First-principles data

compound & space group & case & functional & remark & result & expt. \\
\hline
TaGeC2 & P63mc & - & DFT (PBEsol) & - & mean atomic volume 13 Å³/atom & - \\
trigonal Hg₄S₂SeTe & P3m1, #156 & P3m1 atomic arrangement with 10% mixed pairs & DFT (PBEsol) & - & mean atomic volume 29 Å³/atom & - \\
BAs & Fmm2 & - & GFN1-xTB (tight binding) & - & mean atomic volume 18 Å³/atom & BAs (F-43m): volume = 13.63 Å³/atom (diffraction) \\
CrNbSe4 & P-6m2 & - & rVV10 & doubtful & mean atomic volume 21 Å³/atom & - \\
monoclinic LiAsI₄ & C2/m, #12 & - & PBEsol+D3 & - & bulk elastic modulus 22 GPa & - \\
CdZnSeTe & R3m & +0.5% uniaxial strain along [1-100] & DFT (PBEsol) & - & mean transverse strain ε_trans -0.159 % & - \\
trigonal MoCrS₂Se₂ & P3m1, #156 & +2.4% biaxial (0001) strain at constant perpendicular cell length & DFT (LDA) & - & computed band-gap energy 0.0 eV & - \\
Ge3Si & P3m1 & - & AM05 & - & mean atomic volume 22 Å³/atom & - \\